First-principles data

Task: estimate the SevenNet-l3i5 (machine-learned potential) result for 9R-BaRuO₃ in R3̄m (under uniaxial strain of -0.75% in the [11̄00] direction).
Answer: volume 14.3 Å³ per atom
As measured, unstrained BaRuO3 (R-3m) has a volume of 13.78 Å³/atom (diffraction).